At the DFT (PBEsol) level, SrScCuSeTe2 (space group Cmcm, no. 63) shows a cell parameter a of 4.120 angstrom, a lattice parameter b of 13.99 angstrom and a lattice parameter c of 10.32 angstrom.
At the DFT (PBEsol) level, Au_Ti in Ruddlesden–Popper Sr3Ti2O7 (space group I4/mmm, no. 139) (1 in 8) shows a substitution energy of 10.70 eV.
At the HSE12s level, the (110) Ag2Cu3F8 surface (space group C2/m, no. 12) (5.1 Å film) shows an E_vac − E_VBM of 7.91 eV.
According to hybrid DFT (HSE06), the (110) ScNiAl4 surface (space group P21/m, no. 11) (11.4 Å film) (remark: doubtful: it includes the strain energy of another functional's geometry) has a surface energy γ of 1.72 J/m2.
According to EAM (force field), Co2PdNi (space group P3m1, no. 156) has a Hill shear modulus of 57.77 GPa, an E_VRH of 155.4 GPa, a C11 of 250.3 GPa, a C12 of 144.6 GPa, a C13 of 108.2 GPa and a C33 of 277.4 GPa.
Experimentally, Pb4SnSe4Te (alloy, Fm-3m) has a band gap of 0.14 eV (300 K, handbook value). According to hybrid DFT (HSE06), Pb4SnSe4Te (space group R-3m, no. 166) has a computed lowest direct bandgap of 0.654 eV.
At the BEEF-vdW level, Pd_Se⁰ in Pd8Zn2Se (space group P4/mmm, no. 123) (44-atom cell) shows a N(E) within ~0.4 eV of EF of 0.777 states/eV per atom.
According to HISS, Zn substituting for In in Cr2InSe4 (space group I41/amd) (1 in 4) has a N(E) within ~0.4 eV of EF of 0.120 states/eV per atom, a spin polarization near the Fermi level of 98.59 %, a total magnetic moment per cell of 27 Bohr magnetons and a max. atomic spin moment ms of 3.619 Bohr magnetons.
According to DFT (r2SCAN), Al_Sn in NbMoSn4 (space group I4/mcm, no. 140) (12.5% Al) has a N(E) within ~0.4 eV of EF of 0.572 states/eV per atom.
According to DFT (r2SCAN), BaTiV2O8 (space group P-3m1, no. 164) has an electron effective mass m* of 1.09 m_e.
According to DFT (PBEsol), the (100) MgLaPt surface (space group P4/nmm, no. 129) (4.2 Å film) has a surface energy γ of 0.80 J/m2.
According to hybrid DFT (HSE06), the (100) In4AlP4As surface (space group I-4m2, no. 119) (6.2 Å film) has an electron affinity χ of 4.57 eV.
According to hybrid DFT (HSE06), the (100) Mg3Ag3Zn2 surface (space group Immm, no. 71) (5.0 Å film) has a computed band gap Eg of 0.00 eV.
At the DFT (PBEsol) level, the (001) NpSi surface (space group Cmcm, no. 63) (10.2 Å film) shows a surface energy γ of 1.74 J/m2.
In the lab, MnCoGe (P63/mmc) shows an ordered moment of 2.4 μB (hexagonal Ni2In-type, for Mn, NMR). According to hybrid DFT (HSE06), MnCoGe (space group P63/mmc, no. 194) has a N(E) within ~0.4 eV of EF of 0.255 states/eV per atom, a spin polarization near the Fermi level of -5.26 % and a max. atomic spin moment ms of 3.762 Bohr magnetons.
According to DFT (PBEsol), V_Ge⁰ (site 2 of 7) in Sn5Si2Ge7 (space group R3m, no. 160) (42-atom cell) (remark: doubtful: a label or description may not fit the structure that was computed) has a N(E) within ~0.4 eV of EF of 0.209 states/eV per atom.